According to Boltzmann equation in the hybrid HSE06, with Zn's mass set to 24.3, ZnTiNb2O8 (C2/c, no. 15) (temperature: 300, grain: 20, mass of: Zn, mass: 24.3) has an orientationally averaged κ_ph at room temperature from the BTE with HSE06 force constants and an artificial mass for one element of 4.02 W/m-K, a phonon thermal conductivity κ_ph in the best heat-conducting direction at room temperature from HSE06 Boltzmann transport, with the mass of one atomic species altered of 5.05 W/m-K, a phonon thermal conductivity κ_ph in the lowest-κ direction at room temperature, from the Boltzmann equation with the HSE06 hybrid functional and a modified mass for one element of 2.77 W/m-K, a ratio of maximum to minimum directional lattice thermal conductivity at room temperature from the Boltzmann transport equation with HSE06 and a modified atomic mass for one element of 1.82, an average κ_L without isotope scattering at room temperature (HSE06 BTE, one element's mass modified) of 4.03 W/m-K and a mean relative phonon linewidth at room temperature (BTE, HSE06, one element's mass changed) of 2.88 %.
At the HSEsol, of the electrons alone, at long wavelengths level, Zn3PBr3 (Pm, no. 6) shows a birefringence of 0.065 and an index of refraction (n) of 2.102.
At the r²SCAN+rVV10 level, the (10-10) (H3O)2TiF6 surface (P321, no. 150) shows a surface formation energy of 0.04 J/m².
According to r2SCAN, KGeON (Pca21, no. 29) has a κ_ph,a (300 K, r2SCAN BTE) of 4.43 W/m-K, a lattice thermal conductivity along the b axis at room temperature (BTE, r2SCAN) of 1.83 W/m-K, a lattice thermal conductivity along the c axis at room temperature (BTE, r2SCAN) of 6.05 W/m-K, a MFP below which phonons contribute 50% of κ_lat at room temperature (r²SCAN, BTE) of 33.2 nm, an isotopically pure average lattice thermal conductivity at room temperature (r2SCAN, BTE) of 4.15 W/m-K and a relative weight of four-phonon processes in the scattering of heat-conducting phonons at room temperature (r2SCAN Boltzmann transport) of 10.0 %.
When FeF3 (R-3c) is measured, the formation enthalpy is -1042.3 kJ/mol, or -2.7007 eV/atom (298 K). According to r2SCAN, rhombohedral ferric fluoride has a ΔE_f of -2.62 eV atom⁻¹.
At the r2SCAN level, the (011) ScCo2Sn2 surface (Pmmn, no. 59) shows an electron work function of 3.51 eV.
Experimentally, Cu3AsS4 (Pmn21) has a volume of 18.27 Å³/atom (diffraction). According to HSE06, Cu3AsS4 (P-43m) has a V/N of 18.4 Å^3/atom.
According to r²SCAN, from the optical spectrum, KZr5S8 (C2/m, no. 12) has a Drude plasma energy ħω_p of 1.44 eV.
At the derived from AMSET without the carriers' screening of phonons (r²SCAN's bands fitted to HSE06's, with spin-orbit coupling), and from the phonons' Boltzmann equation (r²SCAN) level, CuHg2AlS4 (I-4, no. 82) shows a ZT_max (n-type, T = 600 K, κ_ph scaled from 300 K) of 0.379.
At the r2SCAN level, Sc4OsPt3 (P4/mmm, no. 123) shows a ΔE_f of -1.12 eV atom⁻¹.
According to HSE06, In3AsP2 (Imm2, no. 44) (temperature: 300) has a c-axis κ_l at room temperature obtained by solving the BTE at the HSE06 level of 45.91 W/m-K.
According to r²SCAN+rVV10, In5As3S3 (Pmm2, no. 25) has a magnetic moment of 0.00 μ_B/atom.
At the r²SCAN+rVV10 level, the (001) surface of LiBeAs (P4/nmm) shows a surface formation energy of 0.49 J/m².
At the r2SCAN level, Pr2Ir3Al9 (Cmcm, no. 63) shows a bulk resistivity at room temperature of 37.1 μΩ·cm.
When Ga2Te3 (defect zincblende, F-43m) is measured, the band gap is 1.35 eV. According to r²SCANh, Ga2Te3 (Cc) has a computed band-gap energy of 1.44 eV.
At the an index that was given by hand level, Sr2Pd4Sn3 (Cmce, no. 64) (gap: HSE06, wavelength: 365, period: 100, width: 30, height: 150) (remark: with an index that was given by hand) shows a polarization extinction ratio (PER) of the wire grid at 365 nm of 19.9 dB, an optical transmission through the wire-grid polarizer (WGP) at 365 nm of 64 %, a 365 nm refractive index (RI) of the film of 1.90 and a thin-film extinction coefficient (k) at λ = 365 nm of 2.10.